Calculated properties

At the GGA-PBE level, the ordered Sn0.5Ge0.5 (0001) surface (R-3m, no. 166) (7.1 Å slab, dangling bonds saturated with H) shows a VBM depth below vacuum of 4.64 eV.

According to LAK, an In dopant on an Al site (In_Al) in SrAlSi (strontium aluminum silicide) (P-6m2, no. 187) (1 of 8 replaced) (remark: doubtful: it includes the strain energy of another functional's geometry) has a substitutional energy of 0.33 eV.

At the r²SCAN level, a nanosheet of aluminum oxychloride (Pmmn, no. 59) (2L) shows an E_vac − E_CBM of 1.34 eV.

According to GGA-PBE, the (010) surface of Ge2STe (Cm) (4.0 Å film) has a VBM depth below vacuum of 4.98 eV.

At the GGA-PBEsol level, the (0 0 1) surface plane of MnNi2Ge2 (manganese nickel germanide) (Cmcm, no. 63) (9.9-Å-thick slab) shows an average DOS within approximately ±0.2 eV of the Fermi level of 0.609 states/eV per atom, a degree of spin polarisation around EF of -9.20 % and a largest local spin magnetic moment μ_spin of 3.230 μ_B.

According to vdW-DF-cx, the (0 0 1) surface plane of TaNb2C3 (tantalum niobium carbide) (Immm, no. 71) (19.0-Å-thick slab) has an average DOS within approximately ±0.2 eV of the Fermi level of 0.420 states/eV per atom.

At the r²SCAN level, the GeSc2Se2Te2 (1 0 0) surface (Imm2, no. 44) (8.3-Å-thick slab) shows a VBM depth below vacuum of 4.46 eV.

According to LDA, a Ga dopant on a Ge site (Ga_Ge) in MgGe2Br6 (P-3m1, no. 164) (1 of 8 replaced) (remark: doubtful: the moment doesn't fit the electron count, so bands are partly filled on this k-mesh) has a M_tot per cell of 0.578 μ_B and a largest local spin magnetic moment μ_spin of 0.157 μ_B.

At the PBE0@PBE level, the ordered In0.5Al0.5N (11-20) surface (P3m1, no. 156) (8.2-Å-thick slab) shows a calculated energy band gap of 2.84 eV. In experiments on In0.5Al0.5N (alloy, wurtzite, P63mc), the optical gap is 2.56 eV (film, sputtered on sapphire, degenerate n-type 10^20-10^21 cm-3, Burstein-Moss shifted).

At the MACE-MPA-0 (machine-learned potential) level, WMoGe2Si2 (Amm2, no. 38) shows a polycrystalline shear modulus in the Voigt-Reuss-Hill approximation of 153.8 GPa, an isotropic Young's modulus in the Voigt–Reuss–Hill (VRH) scheme of 369.3 GPa and a Poisson's ratio (Voigt–Reuss–Hill average) of 0.201.

According to vdW-DF-C09, a nanosheet of GeBi2SeTe3 (R3m, no. 160) (1-layer) (remark: doubtful) has an E_vac − E_CBM of 4.38 eV.

At the GGA-PBEsol level, the B2 CoFe (1 1 0) surface (7.9-Å-thick slab) shows a surface energy per unit area of 2.64 J/m².

According to PET-OMat-S (machine-learned potential), the (100) surface of SiSn (Imm2) (4.2 Å film, hydrogen-capped) has a surface formation energy with respect to the bulk and H2 molecules of 0.170 J/m².

According to optB88-vdW, the (11-20) surface plane of PtCuAl4 intermetallic (R-3m, no. 166) (6.2-Å-thick slab) (remark: doubtful: it includes the strain energy of another functional's geometry) has a surface energy per unit area of 1.41 J/m².

At the GGA-PBE level, a neutral Se-on-S antisite in Pb2SSe (R-3m) (28-atom cell) shows an average outward displacement of the defect's nearest neighbors of 0.057 Å and a maximum atomic displacement in the host lattice of 0.058 Å.

According to LDA, La2ScInO6 (lanthanum scandium indium oxide) (P21/c, no. 14) (remark: doubtful: it includes the strain energy of another functional's geometry) has a formation energy referenced to the Pnma phases of LaInO3 and LaScO3 of -1.235 meV/atom.

At the HSE06@PBE level, the (110) surface of AgO4I (I-42m) (14.7 Å film) shows an E_vac − E_CBM of 6.01 eV.

According to SCAN, the (11-20) surface of Sc3AlN4 (R-3m) (7.8 Å film) has a VBM depth below vacuum of 3.50 eV.

According to GGA-PBEsol, Ti6AgAu (Fm-3m) has an average DOS within approximately ±0.4 eV of the Fermi level of 1.586 states/eV per atom and a largest local spin magnetic moment μ_spin of 0.001 μ_B.

At the r²SCAN+D3(BJ) level, a nanosheet of Sn2ZnO3 (tin zinc oxide) (P21/m, no. 11) (2L) shows a cleavage energy of 0.37 J/m².

According to GGA-PBEsol, Y substituting for Hf in HfWO4 (P4/mmm) (1 in 4) has an average DOS within approximately ±0.4 eV of the Fermi level of 0.541 states/eV per atom.

At the GGA-PBEsol level, the ordered MgSe0.75Te0.25 (0 1 0) surface (Cm, no. 8) (6.5-Å-thick slab) shows an E_vac − E_CBM of 3.30 eV.

At the PBE+D3(BJ) level, the zinc-blende ZnS (1 1 0) surface (5.7-Å-thick slab) shows a VBM depth below vacuum of 5.96 eV. In the lab, the (110) surface of ZnS (F-43m) shows an ionisation energy of 7.5 eV ((110) face, photoemission).

At the optB88-vdW level, hexagonal ReB2 (P63/mmc) shows an average DOS within approximately ±0.4 eV of the Fermi level of 0.227 states/eV per atom.

At the r²SCAN level, defect chalcopyrite ZnGa2Se4 (I-4) shows a formation enthalpy of -0.77 eV per atom.

At the r²SCAN level, NiAg2Al3 intermetallic (P4/mmm, no. 123) shows an average DOS within approximately ±0.2 eV of the Fermi level of 0.235 states/eV per atom.

At the GGA-PBEsol level, Zr4Co7Si6 (zirconium cobalt silicide) (Im-3m, no. 229) shows a Poisson's ratio (Voigt–Reuss–Hill average) of 0.237.

At the GGA-PBE level, the (100) surface of PdNiSi2 (Pmn21) (11.9 Å film) shows a work function of 4.64 eV.

At the GGA-PBEsol level, the rock-salt hafnium carbide (0 0 1) surface (Fm-3m, no. 225) (4.6-Å-thick slab) (remark: doubtful: it includes the strain energy of another functional's geometry) shows a surface energy per unit area of 2.08 J/m². In the lab, HfC (phase not stated) shows a mean surface energy of 1.825 J/m² (1773 K, multiphase equilibrium).

At the LDA level, a nanosheet of chromium silicon telluride (R-3, no. 148) (1-layer) shows a largest local spin magnetic moment μ_spin of 2.828 μ_B.

According to PBE0@PBE, the Tl3Cl2I (11-20) surface (P-6m2, no. 187) (4.6-Å-thick slab) has a VBM depth below vacuum of 6.33 eV.

According to GGA-PBEsol, a (001) surface slab of Co2CuAl intermetallic (roughly 8 angstroms thick, using the ordered phase's crystallographic axes, outermost aluminum atoms replaced by zinc) has an average DOS within approximately ±0.2 eV of the Fermi level of 0.961 states/eV per atom, a degree of spin polarisation around EF of -56.57 % and a largest local spin magnetic moment μ_spin of 1.550 μ_B.